DFT results

- Sc2Ge2S5 (space group P-3m1): rVV10 volume 21 Å^3/atom
- Ag$_{2}$Li$_{3}$Cl$_{4}$Br (space group R3m): MACE-MPA-0 (machine-learned potential) volume 25 Å^3/atom
- rutile SnO$_{2}$: AM05 volume 12 Å^3/atom [observed: volume 11.91 Å³/atom (diffraction)]
- Cd$_{3}$Be$_{3}$SSe$_{5}$ (space group P3m1), under biaxial strain of -3% in the (0001) plane: PET-MAD-S 1.6+D3(BJ) (machine-learned potential) volume 21 Å^3/atom
- In$_{4}$GaAlP$_{6}$ (space group Cm), uniaxially strained by +1.5% along [100]: DFT-PBE volume 25 Å^3/atom
- AgTaS3 (space group R3c): DFT-r2SCAN volume 20 Å^3/atom [observed: AgTaS3 (Cmc21): volume 18.39 Å³/atom (diffraction)]
- ordered Hf$_{0.5}$Zr$_{0.5}$N (space group C2/m), atomic ordering with R$\bar{3}$m symmetry: DFT-PBEsol volume 12 Å^3/atom
- anti-CdI2-type Ti$_{2}$O: PET-OMAD-S (machine-learned potential) volume 12 Å^3/atom